Simulation summary

At the HSE06@PBE level, Na₂TaNbO₆ (#123) shows a calculated Eg of 3.59 eV. At the PET-MAD-S 1.6 (machine-learned potential) level, Ba₂PbSnO₆ (#123) ((001) biaxial strain, ε = -0.75%) shows an atomic volume of 14.8 Å³/atom. According to PBEsol, ordered SnS₁.₅Se₀.₅ (#44) has a lattice parameter a of 7.351 angstrom, a cell length b of 7.459 angstrom, a length of lattice vector c of 10.45 angstrom, a volumetric mass density of 4.784 g/cm^3 and an average nearest-neighbor distance ⟨dNN⟩ of 2.592 angstrom. According to LDA, CsAg₄Se₃ (#123) has an atomic volume of 23.3 Å³/atom. According to MACE-MPA-0 (machine-learned potential), cubic perovskite BaZrO₃ has an aggregate compressional wave velocity VP of 6.653 km/s, a transverse wave speed cT in a polycrystalline solid of 3.788 km/s and a θD from elastic constants of 503.6 K. In the lab, BaZrO3 (Pm-3m) shows a Debye temperature of 544 K (from elastic constants, ultrasonic pulse echo). At the LDA level, ordered Ga₀.₅Al₀.₅N (#156) (+2.4% biaxial (0001) strain at constant perpendicular cell length) shows an orientationally averaged effective hole mass (harmonic average) of 0.557 m0, an energy difference ΔE with respect to the unstrained lattice of 18.58 meV/atom and a ⟨σ∥⟩ (tension positive) of 10.99 GPa. According to PBE, ScBN₂ (#12) ((001) biaxial strain, ε = +2.4%) has a distance from nitrogen to the furthest atom in its first coordination sphere of 1.594 angstrom and an out-of-plane strain normal to (001) of -2.386 %. At the GW (G0W0@PBE) level, KBr (#221) shows a calculated Eg of 6.50 eV. In the lab, KBr (Fm-3m) shows a band gap of 7.6 eV.